Computed values

With r²SCAN, we obtain for CuKTe (space group #63) a calculated smallest direct gap of 2.001 eV. With HISS, we obtain for CaCuSb (space group P63/mmc) (remark: doubtful) a calculated smallest direct gap of 1.554 eV. With TASK, we obtain for SnAu2MgTe4 (space group #82) a calculated smallest direct gap of 0.148 eV. Calculations on KTaN2 (space group I-42d) with evGW0@r2SCAN yield a calculated smallest direct gap of 3.750 eV. Experimentally, KTaN2 (Pbca) has a band gap of 2.5 eV (powder, diffuse reflectance). With HSE06, we obtain for HgTl2SiSe4 (space group #121) (at p = 2 GPa) a calculated smallest direct gap of 1.262 eV. With r2SCAN-L, we obtain for Al3GaN4 (space group #215) a calculated smallest direct gap of 3.772 eV. Experiment gives Al0.75Ga0.25N (alloy, wurtzite, P63mc) a band gap of 5.25 eV (film, 300 K, deep-UV photoluminescence). With HSE06, we obtain for KRbCs2F4 (space group #10) (lattice parameters set to Cs2RbTlF4 values) a calculated smallest direct gap of 7.293 eV. With HSE06, we obtain for Al4P2AsSb (space group #25) (at p = 2 GPa) a calculated smallest direct gap of 1.277 eV.